First-principles data

Si3Ge (C2/m) | PET-MAD-S 1.6 (machine-learned potential) | mean atomic volume: 20.8 A^3/atom
hexagonal chromium disilicide | SevenNet-0 (machine-learned potential) | mean atomic volume: 11.9 A^3/atom; vs expt.: volume = 12.02 Å³/atom (diffraction)
Ba₂SrIn₂AsP₃ (Cm) | HSE06 hybrid DFT | mean atomic volume: 28.7 A^3/atom
In2AsP (Cm) | DFT (PBEsol) | mean atomic volume: 26.7 A^3/atom
ScWB₂ (Amm2) | N12 | mean atomic volume: 11.1 A^3/atom
RbNa2SbO4 (I-42m), +2% biaxial strain in the (001) plane | DFT (PBEsol) | mean atomic volume: 17.3 A^3/atom
YCu4Zn2 (I4/mmm), +0.75% biaxial strain in the (001) plane | HSE06 hybrid DFT | mean atomic volume: 15.2 A^3/atom
PtSb₂ (platinum diantimonide) (Fm3̄m) | HSE12s+SOC | mean atomic volume: 23.6 A^3/atom; vs expt.: PtSb2 (Pa-3): volume = 22.28 Å³/atom (diffraction)
Na₃TiCo₂O₆ (C2/m) | DFT (PBEsol) (remark: doubtful) | mean atomic volume: 9.8 A^3/atom
ZrIn₃ (I4/mmm), +2.4% biaxial strain in the (001) plane | DFT-LDA | mean atomic volume: 21.6 A^3/atom
In2Si2O7 (C2/m), -2.4% uniaxial strain along [010] | optB86b-vdW | mean atomic volume: 12.1 A^3/atom; vs expt.: unstrained In2Si2O7 (C2/m): volume = 11.89 Å³/atom (300 K, diffraction)
TiNi2Si2 (Fmmm) | MS-B86bl | mean atomic volume: 12.8 A^3/atom
Hf₂MoPt (P4/mmm) | HISS | mean atomic volume: 18.0 A^3/atom
Mg3La (Fm-3m) | rSCAN | mean atomic volume: 26.4 A^3/atom; vs expt.: volume = 26.16 Å³/atom (diffraction)
MgAu2SnSe3Te (Cm) | PET-OMat-S (machine-learned potential) | mean atomic volume: 29.3 A^3/atom
BiScSb₂S₆ (R3m) | r2SCAN+D3(BJ) | mean atomic volume: 24.0 A^3/atom
ZnAlAsS (R3m) | DFT (PBEsol) | mean atomic volume: 21.1 A^3/atom
ErOF (P4/nmm) | r2SCAN meta-GGA | mean atomic volume: 11.4 A^3/atom
Mg₄GeSe₅ (I4/m), +1% biaxial strain in the (001) plane | DFT (PBEsol) | mean atomic volume: 20.9 A^3/atom
Ga5Al3Sb4As4 (Amm2), -3% uniaxial strain along [100] | PET-OMat-S (machine-learned potential) | mean atomic volume: 26.4 A^3/atom
Pt₃Au (P4/mmm) | EAM (force field) | mean atomic volume: 15.6 A^3/atom
BaGa₂Al₄ (Cmmm) | PET-OMAD-S (machine-learned potential) | mean atomic volume: 20.6 A^3/atom
In₃GaSe₂S₂ (Cm), at 1.5 GPa | rVV10 | mean atomic volume: 24.3 A^3/atom
CdHgSe2 (P3m1), 4 + 4 superlattice | DFT (PBEsol) | mean atomic volume: 28.5 A^3/atom